Computed values

formula  symmetry  case  method  remark  result  expt.
CdI2-type VTe2  -  without spin polarization  DFT-PBEsol  -  N(E) within ~0.4 eV of EF 0.824 states/eV per atom  -
SnGe3STeSe2  Amm2, No. 38  -  DFT (LDA)  doubtful: it includes the strain energy of another functional's geometry  enthalpy of formation -0.26 eV/atom  -
Sr4In2Ge2BiAs  Pm, No. 6  -  mBEEF  -  N(E) within ~0.2 eV of EF 0.101 states/eV per atom  -
Ag3AuS6  P1, No. 1  -  DFT-PBEsol  -  density 5.942 g/cm^3; average nearest-neighbour interatomic distance 2.358 Å; unit cell dimension a 5.108 Å; b-axis lattice constant 6.124 Å; c 7.424 Å; mean distance between the S site and its first-shell neighbors 2.386 Å  -
Na2SrBe2F8  R-3m, No. 166  +2.4% shear deformation between [11-20] and [1-100]  PET-MAD-S 1.6 (machine-learned potential)  -  energy relative to the unstrained structure -4.846 meV/atom; tangential stress 0.434 GPa  -
InAl3As2Bi2  P3m1  on the lattice of InAl3As2Sb2  DFT (LDA)  -  computed E_gap 0.00 eV  -
LaSiTe3  P-31m  -  MACE-MPA-0+D3(BJ) (machine-learned potential)  without LO-TO splitting  highest Γ-point phonon frequency 482 cm⁻¹  -
Rh4Sb4SeS3  R3, No. 146  -  rSCAN  doubtful: it includes the strain energy of another functional's geometry  enthalpy of formation -0.64 eV/atom  -
NbRuCoGa  F-43m  on the lattice of NbRuCoAl  DFT-PBEsol  -  c12 209.5 GPa; c44 104.3 GPa; highest spin moment of any atom 0.816 μ_B; VRH Poisson's ratio 0.372; polycrystalline longitudinal elastic wave velocity vl 5.681 km s⁻¹; polycrystalline shear wave velocity 2.566 km s⁻¹  -
TlAuCdS2  P2/c  on the lattice of TlAgCdS2  DFT-PBEsol  -  computed E_gap 0.80 eV  -
Mo4Rh8Co3Ni  Cm  -1% biaxial strain in the (010) plane  DFT-HSE06  doubtful  energy relative to the unstrained structure 3.987 meV/atom; ⟨σ∥⟩ (tension positive) -4.854 GPa  -
Cu3SbS4  P-43m, No. 215  ordered variant in P-43m  OFR2  -  N(E) within ~0.4 eV of EF 0.348 states/eV per atom  -
Ni3PdAu4Bi8  P-3m1  -  DFT-r2SCAN  -  computed E_gap 0.00 eV  -
Mg2RhCuO6  R3  -  DFT-r2SCAN  -  N(E) within ~0.2 eV of EF 0.553 states/eV per atom  -
2H-CuAlO2  P63/mmc  +0.5% biaxial strain in the (10-10) plane  HSEsol  -  computed direct band gap 3.905 eV  -
C5FeO5  C2/c  at 0.5 GPa  HSE06+D3  -  cell volume per atom 15.1 Å3/atom  C5FeO5 (C2/c) at ambient pressure: volume 16.01 Å³/atom (diffraction)